Calculated properties

According to Boltzmann equation in r²SCAN+rVV10, Mg2HgS3 in Fdd2 has a ratio of the best direction's lattice thermal conductivity to the worst's at 300 K by the Boltzmann equation in r2SCAN of 1.06, a lattice thermal conductivity in r2SCAN with dispersion forces at 300 K in the worst direction of 1.60 W/(m K), a mean width of the phonons, as a share of their frequency, at 300 K by the Boltzmann equation in r2SCAN of 2.47 % and a mean lattice thermal conductivity at 300 K by the Boltzmann equation in r2SCAN of 1.65 W/(m K).
Experimentally, LiBO2 (P21/c) has a volume of 9.26 Å³/atom (diffraction). According to r²SCAN+rVV10, lithium metaborate in I-42d has a volume of 7 Å³/atom.
Measurements on V2O3 (C2/c) find an ordered moment of 1.2 μB (for V, neutron diffraction). According to r²SCAN+U, vanadium(III) oxide in C2/c has a largest atomic moment of 1.46 μB, a magnetisation of 0.00 T and a lead of parallel spins over the best other order of -28 meV per magnetic atom.
According to r2SCAN meta-GGA, SrCu9Zn2 in I41/amd has an energy of formation of -0.1 eV/atom.
At the r2SCAN meta-GGA level, ruthenium monoboride in P-6m2 shows a phonon-limited resistivity at 300 K along the best direction in r2SCAN, with any correction for spin-orbit coupling of 4.98 μΩ cm.
At the r²SCAN with independent particles and HSE06's gap, at long wavelengths level, Ca2TaMoO6 in P21/m shows a long-wave birefringence by independent particles of 0.089 and a long-wave refractive index by independent particles of 2.44.
At the MPB, on r²SCAN with the gap of G₀W₀@r²SCAN level, orthorhombic perovskite strontium hafnate in Pnma (gap: G0W0) shows a shortest wavelength at which a waveguide's dispersion is anomalous of 533 nm.
According to HSE06 hybrid DFT, Cu2HgGeSeS3 in Cm has a calculated least direct gap of 0.94 eV.
According to HSE06 hybrid DFT, hafnium tungstate in C2/c has a calculated least direct gap of 5.05 eV and a calculated band gap with spin-orbit coupling of 4.99 eV.
According to HSE06 hybrid DFT, MgSnAs2 in P-4m2 has a calculated least direct gap of 0.69 eV and a calculated band gap with spin-orbit coupling of 0.58 eV.
According to GGA-PBEsol, Ba2Al2O5 in Pbca (temperature: 300) has a lattice thermal conductivity along c at 300 K by the Boltzmann equation in PBEsol of 1.48 W/(m K).
At the r2SCAN meta-GGA level, CuCdAlTe3 in Cc shows a shear modulus of 21 GPa and a Young's modulus of 56 GPa.
At the r²SCAN+rVV10 level, Co3InSn2 in P6/mmm shows a largest atomic moment of 1.18 μB, a magnetisation of 0.00 T, a size of the spin polarisation at Fermi level of 0.00 % and a lead of parallel spins over the best other order of -30 meV per magnetic atom.
According to r2SCAN meta-GGA, ReIr in P-6m2 has a volume of 14 Å³/atom.
At the r2SCAN meta-GGA level, SrCu4Si3 in P4/mmm (spin-orbit: if heavy) shows a logarithmic mean energy of the phonons that couple in r2SCAN, with any correction for spin-orbit coupling of 17.7 meV, a London penetration depth without defects in r2SCAN, with any correction for spin-orbit coupling of 39 nm, a coherence length without defects in r2SCAN, with any correction for spin-orbit coupling of 4338 nm and a product of λ and the phonons' mean square energy of 227.9 meV².
At the r²SCAN+rVV10 level, NaYP4O12 in C2/c shows a calculated band gap of 6.1 eV.
At the r2SCAN meta-GGA level, ordered Ba0.25Sr0.75TiO3 in P4/mmm (gap: own, wavelength: 589, thickness: 500) shows a calculated height of the onset of absorption above the band gap of 0.33 eV, a calculated Kane energy of the transition across the least direct gap of 0.00 eV, a refractive index at 589 nm of 2.38 and a birefringence at 589 nm of 0.002.
At the Boltzmann transport at a constant relaxation time (r²SCAN's bands fitted to HSE06's, with spin-orbit coupling) level, Al2SiTe in I-42d (temperature: 900, bands: hse06, doping: 19) shows a Seebeck coefficient with 10¹⁹ holes per cm³ at 900 K from the bands alone of 469 μV/K, a conductivity mass with 10¹⁹ holes per cm³ at 900 K of 0.58 mₑ, a complexity factor with 10¹⁹ holes per cm³ at 900 K of 3.3, a peak power factor with holes at 900 K for 10 fs of 66.4 μW/(cm K²), a peak power factor with holes at 900 K for 10 fs along the best axis of 67.1 μW/(cm K²) and a ratio of the best axis's peak power factor with holes at 900 K to the worst axis's at that doping of 1.0.
According to G0W0 with spin-orbit coupling, ordered ZnSiAs0.5P1.5 in C2 has a calculated band gap of 2.0 eV.
According to r2SCAN meta-GGA, Sc2OsIr in Fm-3m has a bulk modulus of 179 GPa.
At the r²SCANh level, HfVO4 in P2/c (remark: the magnetic order is undecided) shows a net moment of 0.0 μB/atom.
According to r2SCAN meta-GGA, RaTi2O5 in C2 has a bulk modulus of 129 GPa.
According to r2SCAN meta-GGA, Ni6SiAs in Cmcm has a density of 8.76 g/cm³, an energy above competing phases of 36 meV/atom, a cohesive energy of 4.71 eV/atom and a states at Fermi level of 0.51 per eV per atom.
According to r2SCAN meta-GGA, Ti2V2Ni in I4/mmm has an energy of formation of -0.2 eV/atom.
According to r2SCAN meta-GGA, Al3Ge in Pm-3m has a resistivity at 300 K of a square wire 8 nm wide in r2SCAN, with any correction for spin-orbit coupling of 13.4 μΩ cm, a Drude lifetime of the electrons at 300 K in r2SCAN, with any correction for spin-orbit coupling of 4.9 fs, a phonon-limited resistivity at 77 K by Ziman's formula of 1.13 μΩ cm, a plasma energy in r2SCAN, with any correction for spin-orbit coupling of 12.53 eV, a rise of the phonon-limited resistivity with temperature at 300 K in r2SCAN, with any correction for spin-orbit coupling of 0.357 % per K and a ratio of the highest to the lowest resistivity by direction in r2SCAN, with any correction for spin-orbit coupling of 1.00.
At the r2SCAN meta-GGA level, SrHg2In2 in I4/mmm shows a density of 8.75 g/cm³, an energy above competing phases of -8 meV/atom, a cohesive energy of 1.93 eV/atom and a states at Fermi level of 0.38 per eV per atom.
According to r²SCAN+rVV10, the (101) surface of Sr4SeS3 in C2/m has a surface energy of 0.6 J/m2.
According to r2SCAN meta-GGA, LaGaTe2 in P21/m has a bulk modulus of 47 GPa.
According to r²SCAN+rVV10, Ga in Fm-3m has a net moment of 0.0 μB/atom.
At the r²SCAN+rVV10 level, Li2Ca3Zn2P4 in C2/m shows a volume of 20 Å³/atom.
At the GGA-PBEsol level, Cu2ZrIn in Fm-3m shows a shear modulus of 57 GPa and a Young's modulus of 149 GPa.
At the r2SCAN meta-GGA level, the (111) surface of BaZn2Si2O7 in Cmcm shows a surface energy of 0.8 J/m2.